Relaxed structures from a DFT study of interstitial Zn in LaAlO3 (R-3c)

They can include metastable forms and reference structures, such as a clean host or a free molecule. Learned potentials proposed many of the starting structures, and made any amorphous part.

A periodic cell (Al16La16O48Zn, charge +2), relaxed in r2SCAN with forces of up to 0.17 eV/Å left:
81
Lattice="-5.3688 3.0997 8.7405 -5.3688 -3.0997 -8.7405 0 -6.1993 8.7405" pbc="T T T"
La -5.363 -3.102 -5.47
Al -5.389 -6.173 -4.341
O -5.47 -4.598 -3.356
O -4.111 -2.271 -3.355
O -6.803 -2.302 -3.126
Al -5.383 -3.113 -2.187
O -3.97 -3.937 -1.254
La -2.766 -1.492 -1.192
La -5.374 -6.181 -1.105
La -8.056 -1.531 -1.101
O -6.627 -3.907 -1.006
O -5.266 -1.578 -1.041
Al -5.372 -9.221 -0.025
Al -8.033 -4.65 -0.039
Al -2.744 -4.664 -0.025
O -5.48 -7.689 1.033
O -4.122 -5.359 1.019
O -8.129 -3.021 0.998
O -2.823 -3.007 0.967
O -6.804 -0.735 1.018
O -1.477 -0.705 0.956
La -5.378 -3.087 1.093
O -9.516 -0.725 1.211
O -4.139 -0.701 1.245
O -6.794 -5.363 1.271
Al -5.314 -6.217 2.166
Zn -9.396 -3.865 2.179
Al -8.033 -1.503 2.182
Al -2.741 -1.508 2.198
O -3.914 -7.026 3.116
O -1.261 -2.361 3.092
O -6.625 -2.407 3.153
La -2.676 -4.636 3.267
O -3.932 -2.367 3.343
O -7.963 -0.044 3.332
La -5.385 0.015 3.269
O -2.574 -0.035 3.328
O -6.576 -7.021 3.407
O -5.229 -4.719 3.398
O -9.301 -2.333 3.369
La -7.622 -4.888 3.597
Al -5.31 -3.061 4.389
Al -2.681 1.495 4.389
O -2.786 -6.147 5.403
O -1.425 -3.819 5.367
O -5.459 -1.487 5.375
O -4.116 0.816 5.363
O -8.105 -6.195 5.48
O -6.724 -3.832 5.476
La -8.041 -1.538 5.465
La -2.68 -1.541 5.466
La -5.288 -6.236 5.563
O -9.449 -3.825 5.593
O -4.081 -3.787 5.616
O -6.799 0.838 5.557
Al -5.37 0.011 6.479
Al -8.052 -4.637 6.624
Al -2.669 -4.612 6.552
O -6.625 -5.463 7.55
O -1.25 -5.426 7.489
O -3.971 -0.8 7.508
La -5.38 -3.086 7.64
O -6.697 -0.792 7.63
O -5.315 1.568 7.624
O -3.941 -5.456 7.719
O -9.308 -5.44 7.74
O -7.967 -3.139 7.727
O -2.581 -3.127 7.719
Al -5.38 -6.184 8.763
La -5.798 0.263 9.508
O -4.121 -2.295 9.73
La -8.036 -4.645 9.83
O -5.461 -4.585 9.771
La -2.691 -4.624 9.833
O -6.8 -2.222 9.95
Al -5.39 -3.125 10.919
O -3.906 -3.899 11.894
O -6.62 -3.893 12.085
O -5.296 -1.604 12.103
Al -8.043 -4.643 13.08
La -5.367 -3.096 14.207

A periodic cell (Al40La40O120Zn, charge +2), relaxed in r2SCAN:
201
Lattice="-2.6844 -4.6495 13.1107 8.0532 7.7492 8.7405 -13.4219 1.5498 4.3702" pbc="T T T"
Al -0.004 0 0.002
O 1.45 2.41 3.21
La -5.351 0.007 3.281
O -2.759 -0.021 3.313
La 0.003 0 3.276
O -1.231 2.197 3.319
Al -8.057 1.538 4.364
Al -2.684 1.551 4.362
O -9.512 0.884 5.407
O -4.138 0.914 5.422
O 1.225 0.901 5.413
La -5.388 3.095 5.441
O -2.606 3.121 5.417
La 0 3.096 5.442
O 2.751 3.114 5.447
La -2.664 -1.533 5.469
O -6.829 0.676 5.535
O -1.456 0.697 5.544
Al -5.369 0 6.555
Al 0.005 0.009 6.556
Al 2.675 4.649 6.565
O -6.632 3.939 7.548
O -9.282 -0.697 7.566
O -3.91 -0.677 7.576
La -8.074 1.533 7.643
La -2.7 1.549 7.622
O -3.984 3.774 7.631
O -1.259 3.988 7.569
O 4.131 3.965 7.582
O -6.599 -0.915 7.689
O -1.226 -0.884 7.703
O -10.812 1.527 7.67
O -5.456 1.518 7.675
O -0.067 1.539 7.675
O -9.293 3.745 7.707
O 1.452 3.753 7.712
O 2.598 6.179 7.685
La 5.351 6.208 7.665
Al -8.054 -1.552 8.748
Al -2.681 -1.539 8.746
Al -10.745 3.093 8.743
Al -5.442 3.063 8.712
Al 0.024 3.086 8.698
La -3.102 4.911 9.503
O -1.468 2.408 9.736
O -4.135 -2.194 9.791
O -13.348 0.023 9.81
La -10.742 0 9.835
O -7.979 0.02 9.798
La -5.386 -0.009 9.828
O -2.61 0.028 9.805
La 0.006 -0.003 9.834
O -6.848 2.448 9.776
La 2.704 4.648 9.837
La -8.08 4.652 9.837
O -5.406 4.695 9.757
O 0.067 4.668 9.808
O 1.225 7.093 9.788
O 6.595 7.102 9.783
O -1.452 -2.394 9.919
O -9.521 2.23 9.913
O -4.155 2.274 9.896
O -1.489 6.877 9.887
O 3.909 6.879 9.915
O 1.241 2.24 9.953
Al -5.372 -3.095 10.933
Al -8.06 1.545 10.92
Al -2.712 1.506 10.922
Zn -1.342 3.873 10.925
Al -5.438 6.234 10.947
Al 0.027 6.241 10.928
Al 5.376 6.203 10.931
O -3.915 -3.778 11.949
O -11.964 0.87 11.946
O -6.593 0.869 11.936
O -3.926 5.509 11.898
O -10.82 -1.566 12.044
La -8.052 -1.553 12.019
O -5.445 -1.567 12.046
La -2.688 -1.569 12.025
O -0.057 -1.577 12.048
La -13.411 -1.523 12.01
O -1.196 0.872 11.963
La -10.723 3.093 12.006
O -8.126 3.082 12.038
La -5.388 3.099 12.014
O -2.752 3.08 12.042
O 1.471 5.474 11.954
O -5.447 7.74 12.039
O -0.075 7.719 12.046
La -2.69 7.754 12.016
O -9.28 0.647 12.067
O -3.909 0.654 12.063
O 1.494 0.662 12.121
O 2.722 3.053 12.093
O -6.61 5.302 12.067
O -1.217 5.339 12.113
O 4.164 5.301 12.074
La 0.418 2.838 12.348
Al 0.002 -0.074 13.142
Al -10.734 -0.002 13.108
Al -5.364 -0.002 13.102
Al -8.053 4.649 13.111
Al 2.758 4.686 13.138
Al -2.708 4.662 13.152
O -4.136 3.996 14.137
La -10.734 -3.084 14.196
O -7.977 -3.084 14.175
La -5.371 -3.097 14.203
O -2.601 -3.085 14.177
O -1.452 -0.658 14.162
O -12.19 -0.649 14.156
O -6.817 -0.647 14.153
La -8.036 1.54 14.185
La -2.683 1.539 14.219
O -10.66 1.558 14.181
O -5.282 1.569 14.165
O -9.497 3.996 14.153
O 1.299 3.975 14.219
O -7.981 6.217 14.182
La -5.383 6.206 14.214
O -2.617 6.211 14.175
La 0.015 6.203 14.228
O 2.772 6.232 14.175
O -9.507 -0.873 14.272
O -4.132 -0.865 14.27
O 0.124 1.519 14.256
La 2.788 1.515 14.297
O -6.815 3.783 14.268
O -1.425 3.761 14.281
O 3.947 3.809 14.303
O -4.143 8.428 14.275
Al -13.422 -1.55 15.295
Al -8.051 -1.556 15.288
Al -2.683 -1.557 15.295
Al -10.668 3.064 15.273
Al -5.359 3.1 15.286
Al -2.689 7.741 15.295
Al 0.001 3.095 15.381
O -11.969 -2.256 16.301
O -6.602 -2.245 16.308
O -9.25 2.39 16.294
O -3.898 2.422 16.299
O -6.584 7.069 16.307
O -14.654 -2.451 16.434
O -9.288 -2.457 16.429
La -10.728 -0.028 16.385
O -8.135 -0.034 16.405
La -5.364 -0.008 16.361
O -2.759 -0.02 16.41
La -0.001 -0.02 16.412
O -6.584 2.201 16.426
O 1.462 2.416 16.352
La -8.026 4.648 16.384
O -5.436 4.634 16.403
O -0.08 4.628 16.433
O 5.305 4.643 16.429
La -2.684 4.652 16.409
La 2.701 4.653 16.408
O -3.909 6.848 16.438
O -1.222 2.186 16.46
Al -8.034 1.536 17.444
Al -2.684 1.55 17.48
Al 2.666 1.563 17.517
Al -5.362 6.206 17.477
O -10.674 -1.544 18.532
O -9.502 0.89 18.526
O -4.146 0.912 18.501
O 1.215 0.897 18.535
La -5.367 3.118 18.548
O -6.814 5.554 18.513
O -1.455 5.552 18.531
La -13.433 -1.577 18.58
O -6.831 0.682 18.609
O -7.996 3.113 18.55
O -2.61 3.118 18.552
La -0.004 3.106 18.6
O 2.765 3.133 18.555
O -4.135 5.339 18.641
O -12.195 0.65 18.661
O -1.471 0.677 18.662
O 1.232 5.342 18.654
Al -5.37 0.004 19.58
Al -10.761 -0.035 19.662
Al -8.03 4.684 19.669
Al -2.687 4.656 19.666
La -8.156 1.583 20.663
O -5.492 1.58 20.705
La -2.686 1.56 20.743
O -6.596 3.998 20.67
O -1.237 3.963 20.691
O -10.795 1.536 20.781
O 1.448 3.746 20.809
O -9.289 3.759 20.805
O -3.916 3.756 20.8
Al -5.372 3.173 21.819
Al -0.005 3.101 21.859
O -6.862 2.437 22.84
La -8.064 4.677 22.947
O -5.313 4.676 22.912
O -9.54 2.26 23.037

A periodic cell (Al16La16O48Zn, atomic moments summing to 1.5 μB), relaxed in r2SCAN:
81
Lattice="-5.3688 3.0997 8.7405 -5.3688 -3.0997 -8.7405 0 -6.1993 8.7405" pbc="T T T"
La -5.382 -3.093 -5.471
O -6.646 -2.445 -3.393
O -3.968 -2.336 -3.275
O -5.174 -4.718 -3.182
Al -5.285 -3.047 -2.184
O -5.442 -1.461 -1.233
La -8.027 -1.55 -1.128
La -2.649 -1.539 -1.103
La -5.3 -6.225 -1.049
O -6.652 -3.817 -1.023
O -4.005 -3.719 -0.986
Al -8.036 -4.631 0.064
O -9.368 -0.893 0.946
O -3.996 -0.853 0.949
O -6.665 -5.516 1.012
O -6.72 -0.808 0.988
O -3.972 -5.43 1.097
La -5.35 -3.074 1.087
O -1.286 -0.806 1.098
O -5.249 -7.803 1.168
O -7.94 -3.158 1.188
O -2.543 -3.139 1.159
Al -8.092 -1.574 2.143
Al -2.649 -1.545 2.144
Al -5.353 -6.181 2.188
La -5.801 0.271 2.9
O -8.197 0.093 3.144
O -2.705 0.126 3.098
O -5.457 -4.576 3.186
O -4.042 -2.382 3.163
O -9.415 -2.284 3.231
O -6.721 -6.933 3.252
La -8.015 -4.649 3.261
La -2.668 -4.609 3.268
O -4.061 -6.836 3.392
O -6.737 -2.187 3.35
O -1.343 -2.216 3.397
Al -8.018 -7.715 4.348
Al -10.657 -3.121 4.322
Al -5.36 -3.106 4.35
Al -2.72 -7.701 4.377
Zn -3.997 -0.762 4.357
O -9.311 -3.988 5.299
O -3.942 -3.959 5.349
O -6.673 0.696 5.31
La -5.357 -6.173 5.434
La -7.993 -1.528 5.43
O -2.557 -6.264 5.541
O -7.913 -6.249 5.516
O -1.222 -3.975 5.491
O -6.651 -3.893 5.451
O -3.975 0.869 5.533
O -5.313 -1.645 5.595
La -2.199 -1.8 5.807
Al -8.023 -4.641 6.511
Al -2.662 -4.715 6.559
Al -5.362 0.022 6.556
O -8.132 -3.016 7.528
O -5.464 1.613 7.546
O -9.408 -5.39 7.598
O -4.041 -5.425 7.566
La -5.334 -3.089 7.627
O -6.719 -0.719 7.607
O -6.717 -5.301 7.696
O -2.763 -3.118 7.678
O -4.008 -0.675 7.74
O -1.361 -5.353 7.76
Al -5.342 -6.19 8.637
Al -8.022 -1.514 8.718
Al -5.356 3.09 8.722
O -6.652 -2.377 9.68
La -8.079 -4.596 9.752
O -5.243 -4.609 9.769
La -2.676 -4.634 9.813
La -5.357 0.019 9.8
O -3.974 -2.293 9.868
Al -5.346 -3.009 10.882
O -5.458 -1.456 11.895
O -6.78 -3.751 11.953
O -4.06 -3.751 12.091
La -5.343 -3.112 14.175

A periodic cell (Al16La16O48Zn, charge -1, atomic moments summing to 0.7 μB), relaxed in r2SCAN with forces of up to 0.12 eV/Å left:
81
Lattice="-5.3688 3.0997 8.7405 -5.3688 -3.0997 -8.7405 0 -6.1993 8.7405" pbc="T T T"
La -5.364 -3.095 -5.478
Al -5.39 -6.137 -4.398
Al -8.009 -1.596 -4.399
Al -2.706 -1.561 -4.387
O -4.138 -2.337 -3.352
O -5.479 -4.666 -3.282
O -6.827 -2.407 -3.221
Al -5.453 -3.15 -2.224
Zn -1.374 -0.784 -2.169
O -4.037 -3.984 -1.182
La -5.395 -6.212 -1.103
La -8.082 -1.561 -1.112
O -5.475 -1.55 -1.12
O -6.671 -3.91 -1.002
La -3.164 -1.827 -0.725
Al -0.007 -0.007 0.013
O -4.13 -5.482 0.984
O -6.855 -0.752 0.984
O -1.475 -0.807 0.983
O -5.421 -7.805 1.146
O -8.134 -3.122 1.11
La -5.452 -3.148 1.132
O -6.816 -5.487 1.161
O -2.782 -3.198 1.197
O -9.513 -0.793 1.201
O -4.193 -0.834 1.227
Al -5.37 -6.238 2.183
Al -8.085 -1.53 2.18
Al -2.696 -1.557 2.252
O -3.948 -6.979 3.166
La -8.007 -4.619 3.233
O -6.635 -2.277 3.199
O -1.26 -2.274 3.188
O -8.046 0.036 3.216
O -2.637 0.013 3.238
La -2.689 -4.685 3.293
O -5.316 -4.642 3.251
La -5.404 0.019 3.303
O -6.604 -7.005 3.38
O -9.318 -2.297 3.38
O -3.939 -2.329 3.422
Al -5.365 -3.098 4.387
O -2.923 -6.124 5.338
O -1.422 -3.884 5.339
O -4.11 0.791 5.342
O -6.791 -3.862 5.354
O -6.801 0.525 5.379
O -7.993 -6.219 5.485
La -5.37 -6.206 5.475
O -9.428 -3.797 5.547
La -8.06 -1.554 5.465
O -5.404 -1.597 5.514
La -2.723 -1.572 5.48
O -4.134 -3.891 5.567
Al -2.714 -4.644 6.549
Al -8.005 -4.62 6.584
Al -5.377 -0.02 6.55
O -3.959 -0.777 7.541
O -6.622 -5.357 7.577
O -7.97 -3.1 7.637
La -5.364 -3.092 7.624
O -2.683 -3.077 7.596
O -9.309 -5.427 7.727
O -1.27 -5.197 7.702
O -3.972 -5.465 7.76
O -6.672 -0.773 7.762
O -5.154 1.468 7.752
Al -2.721 -1.569 8.717
Al -5.447 -6.168 8.761
Al -8.065 -1.635 8.76
O -4.142 -2.335 9.688
La -8.088 -4.672 9.845
La -2.683 -4.69 9.795
La -5.396 0.018 9.807
O -5.443 -4.676 9.86
O -6.818 -2.391 9.909
Al -5.387 -3.109 10.853
O -3.898 -3.834 11.881
O -5.305 -1.477 11.913
O -6.613 -3.862 12.113
La -4.941 -2.856 13.84

A periodic cell (Al16La16O48Zn, charge +1, atomic moments summing to 0.8 μB), relaxed in r2SCAN with forces of up to 0.18 eV/Å left:
81
Lattice="-5.3688 3.0997 8.7405 -5.3688 -3.0997 -8.7405 0 -6.1993 8.7405" pbc="T T T"
La -5.364 -3.12 -5.457
Al -8.035 -1.571 -4.376
O -5.34 -4.593 -3.336
O -4.094 -2.181 -3.319
O -6.801 -2.367 -3.183
Al -5.377 -3.103 -2.218
La -2.353 -1.324 -1.357
O -3.89 -3.856 -1.245
La -5.36 -6.171 -1.083
La -8.036 -1.56 -1.091
O -5.407 -1.544 -1.105
O -6.619 -3.993 -1.024
Zn -4.163 -2.439 0.116
O -5.28 -7.673 0.983
O -8.166 -3.056 1.038
O -2.506 -3.013 0.969
O -4.144 -5.246 1.099
O -6.776 -0.711 1.101
O -4.053 -0.733 1.148
O -1.389 -0.606 1.079
O -6.885 -5.563 1.196
O -9.468 -0.759 1.171
La -5.919 -3.425 1.528
Al -5.36 -6.277 2.202
Al -8.127 -1.496 2.212
Al -2.662 -1.533 2.194
O -3.919 -6.927 3.174
O -3.998 -2.484 3.232
O -1.291 -2.303 3.198
O -6.597 -7.185 3.287
La -8.151 -4.673 3.348
La -2.701 -4.635 3.253
O -9.379 -2.397 3.293
O -8.116 -0.019 3.329
La -5.369 -0.016 3.269
O -5.475 -4.764 3.44
O -6.749 -2.251 3.361
O -2.757 -0.075 3.36
Al -0.018 -3.077 4.37
Al -5.361 -3.094 4.451
O -7.969 -6.139 5.374
O -2.585 -6.137 5.363
O -1.411 -3.731 5.44
La -8.041 -1.538 5.448
O -5.259 -1.485 5.373
La -2.67 -1.55 5.449
O -4.092 0.931 5.444
La -5.363 -6.212 5.48
O -9.457 -3.889 5.533
O -4.081 -3.894 5.528
O -6.761 -3.723 5.536
O -6.745 0.741 5.495
Al -2.669 -4.599 6.524
Al -5.315 -0.027 6.531
Al -8.034 -4.644 6.579
O -1.208 -5.388 7.524
O -3.916 -0.756 7.525
O -9.288 -5.571 7.636
O -3.915 -5.536 7.628
O -6.63 -5.409 7.586
La -5.365 -3.118 7.646
O -6.588 -0.939 7.628
O -2.72 -3.156 7.699
O -5.376 1.493 7.712
O -8.126 -3.165 7.752
Al -10.682 -6.164 8.749
Al -5.372 -6.175 8.733
Al -8.024 -1.579 8.731
Al -2.753 -1.597 8.698
La -8.039 -4.654 9.827
La -2.689 -4.655 9.825
O -5.332 -4.611 9.754
O -4.166 -2.22 9.767
La -5.369 0 9.836
O -6.82 -2.354 9.928
Al -5.382 -3.109 10.901
O -3.927 -3.845 11.918
O -6.606 -4.011 12.012
O -5.41 -1.595 12.076
Al -8.047 -4.641 13.052
La -5.285 -3.061 14.137

A periodic cell (Al40La40O120Zn, charge +1, atomic moments summing to 0.8 μB), relaxed in r2SCAN:
201
Lattice="-2.6844 -4.6495 13.1107 8.0532 7.7492 8.7405 -13.4219 1.5498 4.3702" pbc="T T T"
O -2.817 -0.038 3.329
La 0.008 -0.004 3.291
O -1.257 2.165 3.272
O 1.425 2.427 3.251
Al -8.057 1.543 4.381
Al -2.692 1.541 4.367
O -2.571 3.119 5.409
O 2.794 3.114 5.443
La -2.68 -1.549 5.476
O -6.796 0.652 5.483
O -1.433 0.67 5.495
O -9.476 0.905 5.478
O -4.12 0.917 5.464
O 1.248 0.913 5.463
La -5.373 3.092 5.463
La -0.018 3.088 5.45
Al -2.69 4.64 6.545
Al 2.67 4.638 6.524
Al -10.744 0.001 6.574
Al -5.38 -0.003 6.559
Al -0.006 -0.004 6.559
O 4.186 3.957 7.514
O -6.646 -0.92 7.647
O -1.271 -0.922 7.647
O -9.332 -0.67 7.647
O -3.953 -0.67 7.628
La -2.71 1.533 7.638
O -3.943 3.717 7.648
O -1.271 3.945 7.571
O -6.624 3.978 7.617
O -10.874 1.532 7.685
La -8.059 1.541 7.657
O -5.513 1.524 7.677
O -0.139 1.513 7.669
O -9.308 3.728 7.668
O 1.415 3.74 7.707
Al -2.693 -1.542 8.744
Al -0.094 3.049 8.701
Al -5.377 3.095 8.737
Al -8.065 -1.549 8.751
Al -10.743 3.094 8.752
Zn 3.874 5.308 8.881
O -4.11 -2.173 9.835
O -13.297 0.015 9.814
La -10.743 0.001 9.843
O -7.922 0.019 9.812
La -5.384 0.012 9.832
O -2.571 0.005 9.815
La -0.026 -0.029 9.843
O -1.484 2.425 9.792
O -6.81 2.47 9.832
La -8.046 4.643 9.82
La -2.692 4.643 9.834
O -5.244 4.664 9.792
O -0.116 4.668 9.808
O 6.671 7.127 9.841
O -1.421 -2.416 9.863
O -9.493 2.218 9.88
O -4.141 2.212 9.874
O 1.182 2.156 9.906
O -1.445 6.917 9.88
O 4.015 6.992 9.858
O 1.262 7.052 9.855
La 2.122 4.311 10.29
Al -5.372 -3.044 10.911
Al -8.063 1.547 10.932
Al -2.708 1.534 10.916
Al -5.331 6.167 10.91
Al 5.39 6.216 10.955
Al -0.094 6.25 10.965
O -3.932 -3.785 11.972
O -5.492 -1.56 12.045
La -13.409 -1.546 12.005
La -8.061 -1.547 12.021
La -2.68 -1.538 12.023
O -9.316 0.618 12.024
O -3.948 0.64 12.03
O 1.436 0.564 12.032
O -12.002 0.874 11.997
O -6.63 0.88 11.993
O -1.268 0.859 11.99
La -10.749 3.098 12.031
La -5.367 3.087 12.019
O -2.799 3.079 12.042
O -6.596 5.268 12.016
O 4.052 5.268 12.003
O -3.945 5.522 11.989
O -5.425 7.742 12.028
La 2.674 7.734 12.028
La -2.698 7.754 12.032
O -0.151 7.757 12.042
O -10.884 -1.576 12.056
O -0.149 -1.581 12.062
La -0.138 3.049 12.126
O -8.193 3.066 12.061
O -1.311 5.328 12.059
O 1.318 5.545 12.126
O 2.532 2.984 12.181
Al -10.742 -0.007 13.118
Al -5.372 -0.001 13.113
Al 0.002 -0.024 13.121
Al -8.031 4.612 13.106
Al -2.709 4.659 13.126
Al 2.682 4.651 13.218
La -10.749 -3.099 14.207
O -7.95 -3.082 14.173
La -5.374 -3.099 14.207
O -2.539 -3.062 14.166
O -9.484 -0.886 14.238
O -4.111 -0.876 14.235
O -12.162 -0.638 14.216
O -6.798 -0.646 14.197
O -1.428 -0.62 14.216
La -8.05 1.53 14.207
La -2.713 1.536 14.232
La 2.681 1.529 14.218
O -10.604 1.554 14.172
O -5.247 1.566 14.181
O 0.139 1.567 14.177
O -6.814 3.761 14.245
O -1.436 3.762 14.243
O -9.514 4.018 14.221
O -4.127 4.01 14.196
O -7.859 6.237 14.153
La -5.354 6.202 14.208
O -2.584 6.211 14.21
La -0.028 6.201 14.231
O 2.836 6.22 14.2
O -4.092 8.431 14.236
O 3.952 3.781 14.257
O 1.26 4.033 14.275
Al -8.057 -1.562 15.297
Al -2.685 -1.552 15.297
Al -13.417 -1.545 15.309
Al -10.732 2.997 15.33
Al -5.379 3.096 15.302
Al -0.003 3.098 15.326
O -6.627 -2.249 16.339
O -14.674 -2.459 16.39
O -9.314 -2.474 16.398
O -11.999 -2.219 16.371
La -10.727 -0.038 16.401
O -8.173 -0.039 16.423
La -5.38 -0.015 16.39
O -2.828 -0.027 16.423
La -0.006 -0.014 16.386
O -6.621 2.167 16.394
O -1.254 2.16 16.398
O -9.298 2.396 16.353
O -3.938 2.437 16.36
O 1.429 2.434 16.366
La -8.074 4.646 16.386
O -5.515 4.629 16.414
O -0.167 4.625 16.44
O 5.238 4.623 16.433
La -2.696 4.651 16.404
La 2.681 4.658 16.405
O -3.966 6.84 16.397
O -6.649 7.07 16.374
Al 2.682 1.543 17.43
Al -16.06 -3.07 17.506
Al -8.049 1.538 17.481
Al -2.689 1.545 17.488
Al -5.379 6.194 17.485
O 1.263 0.925 18.541
O -7.923 3.121 18.532
O 2.852 3.136 18.519
La -13.411 -1.552 18.591
O -10.61 -1.543 18.557
O -12.173 0.652 18.623
O -6.804 0.67 18.616
O -1.442 0.655 18.617
O -9.481 0.906 18.568
O -4.12 0.923 18.569
La -5.372 3.096 18.567
O -2.544 3.113 18.553
La -0.006 3.103 18.573
O -4.11 5.311 18.598
O 1.266 5.327 18.585
O -6.795 5.569 18.582
O -1.423 5.568 18.602
Al -10.734 -0.011 19.671
Al -8.053 4.645 19.657
Al -2.689 4.642 19.674
La 2.991 1.764 20.496
La -8.039 1.538 20.747
O -0.106 1.573 20.729
O -9.306 3.718 20.744
O 1.43 3.765 20.73
O -6.627 3.973 20.727
O -10.863 1.521 20.783
O -5.483 1.515 20.792
La -2.69 1.53 20.767
O -3.946 3.721 20.759
O -1.276 3.971 20.752
Al -5.364 3.094 21.847
Al -0.015 3.132 21.849
O -6.789 2.455 22.927
La -7.955 4.689 22.872
O -5.261 4.683 22.909
O -9.452 2.232 22.953

A periodic cell (Al16La16O48Zn, charge +2), relaxed in HSE06 with forces of up to 0.16 eV/Å left:
81
Lattice="-5.3688 3.0997 8.7405 -5.3688 -3.0997 -8.7405 0 -6.1993 8.7405" pbc="T T T"
La -5.352 -3.095 -5.465
Al -5.355 -6.192 -4.342
O -5.453 -4.572 -3.364
O -4.076 -2.306 -3.352
O -6.759 -2.189 -3.155
Al -5.366 -3.133 -2.186
Zn -4.003 -0.775 -2.186
O -3.899 -3.949 -1.22
La -5.359 -6.187 -1.091
La -8.013 -1.551 -1.1
O -6.61 -3.906 -1.046
O -5.243 -1.625 -0.99
La -2.212 -1.802 -0.768
Al -8.019 -4.655 -0.031
O -5.452 -7.678 0.979
O -4.075 -5.395 1.016
O -8.141 -3.036 1.003
O -6.755 -0.724 1.021
La -5.334 -3.104 1.095
O -2.724 -3.097 1.097
O -1.32 -0.75 1.12
O -6.754 -5.33 1.189
O -4.04 -0.701 1.232
O -9.406 -0.651 1.255
Al -5.347 -6.199 2.108
Al -8.015 -1.52 2.183
Al -2.659 -1.549 2.259
O -3.966 -7.048 3.136
O -6.612 -2.372 3.11
O -6.686 -6.997 3.248
La -8.117 -4.591 3.167
O -1.253 -2.418 3.18
O -5.282 -4.651 3.271
La -2.673 -4.644 3.272
O -9.302 -2.367 3.33
La -5.352 0.001 3.266
O -3.931 -2.353 3.352
O -7.913 -0.058 3.382
O -2.554 -0.07 3.388
Al -5.35 -3.03 4.345
Al -8.007 1.538 4.336
Al -2.722 1.521 4.345
La -5.793 -5.946 5.137
O -8.179 -6.093 5.307
O -6.811 -3.807 5.347
O -2.763 -6.123 5.358
O -1.395 -3.842 5.413
O -5.472 -1.479 5.374
O -4.081 0.835 5.416
La -2.646 -1.559 5.459
La -8.037 -1.536 5.468
O -9.47 -3.763 5.633
O -4.107 -3.798 5.588
O -6.75 0.863 5.653
Al -5.287 -0.033 6.536
Al -8.087 -4.616 6.572
Al -2.64 -4.615 6.554
O -1.246 -5.56 7.521
O -6.625 -5.511 7.456
O -3.905 -0.886 7.475
La -5.339 -3.113 7.64
O -9.293 -5.484 7.692
O -3.93 -5.443 7.719
O -7.904 -3.169 7.734
O -2.553 -3.177 7.732
O -6.564 -0.841 7.761
O -5.195 1.445 7.801
Al -10.653 -6.169 8.764
Al -5.367 -6.186 8.772
Al -8.025 -1.618 8.763
O -5.46 -4.59 9.726
La -2.653 -4.654 9.832
La -8.022 -4.649 9.843
O -4.072 -2.281 9.778
La -5.259 -0.055 9.941
O -6.762 -2.277 9.998
Al -5.36 -3.128 10.925
O -3.968 -3.997 11.852
O -6.62 -3.924 12.087
O -5.235 -1.612 12.105
La -5.36 -3.098 14.206

A periodic cell (Al16La16O48Zn, charge +1, net moment 1 μB), relaxed in HSE06 with forces of up to 0.18 eV/Å left:
81
Lattice="-5.3688 3.0997 8.7405 -5.3688 -3.0997 -8.7405 0 -6.1993 8.7405" pbc="T T T"
La -5.354 -3.093 -5.468
Al -5.355 -6.192 -4.343
O -4.156 -2.27 -3.425
O -5.426 -4.586 -3.339
O -6.806 -2.249 -3.162
Al -5.372 -3.112 -2.194
Zn -3.828 -0.867 -2.077
O -3.883 -3.894 -1.213
La -5.357 -6.189 -1.108
La -8.013 -1.55 -1.101
O -6.59 -3.929 -1.033
O -5.356 -1.591 -1.036
La -2.089 -1.881 -0.645
Al -8.021 -4.654 -0.029
O -5.466 -7.655 0.961
O -4.115 -5.384 0.989
O -8.147 -3.024 0.983
O -6.732 -0.724 1.049
La -5.33 -3.092 1.079
O -6.782 -5.327 1.225
O -2.741 -3.161 1.185
O -4.011 -0.727 1.171
O -1.278 -0.703 1.201
O -9.378 -0.618 1.24
Al -5.351 -6.196 2.118
Al -8.014 -1.523 2.182
Al -2.669 -1.544 2.28
O -3.932 -7.052 3.077
O -6.635 -2.406 3.11
La -8.103 -4.603 3.199
O -1.281 -2.391 3.232
O -6.647 -7.016 3.282
O -5.263 -4.677 3.306
La -2.675 -4.642 3.267
O -9.323 -2.357 3.31
O -3.967 -2.327 3.339
La -5.351 0.003 3.253
O -7.908 -0.067 3.39
O -2.606 -0.052 3.371
Al -5.357 -3.039 4.345
Al -2.719 1.532 4.343
La -5.705 -6 5.216
O -8.149 -6.109 5.328
O -2.813 -6.078 5.294
O -5.484 -1.468 5.348
O -6.783 -3.821 5.37
O -1.376 -3.849 5.436
La -2.638 -1.558 5.45
O -4.112 0.851 5.381
La -8.034 -1.514 5.477
O -9.451 -3.778 5.59
O -4.08 -3.744 5.575
O -6.773 0.859 5.654
Al -2.66 -4.618 6.547
Al -5.28 -0.038 6.512
Al -8.086 -4.616 6.559
O -3.883 -0.883 7.44
O -1.279 -5.575 7.532
O -6.668 -5.482 7.497
La -5.341 -3.113 7.64
O -9.322 -5.455 7.672
O -4.014 -5.368 7.671
O -7.953 -3.158 7.714
O -2.541 -3.178 7.74
O -6.532 -0.917 7.742
O -5.13 1.462 7.773
Al -5.37 -6.186 8.747
Al -10.645 -6.146 8.764
Al -8.039 -1.638 8.766
La -8.011 -4.65 9.826
La -2.658 -4.666 9.812
O -5.438 -4.612 9.754
O -4.095 -2.269 9.755
La -5.263 -0.054 9.937
O -6.791 -2.335 9.988
Al -5.359 -3.127 10.923
O -3.939 -3.946 11.845
O -6.598 -3.938 12.102
O -5.264 -1.599 12.085
Al -8.023 -4.653 13.074
La -5.383 -3.108 14.22
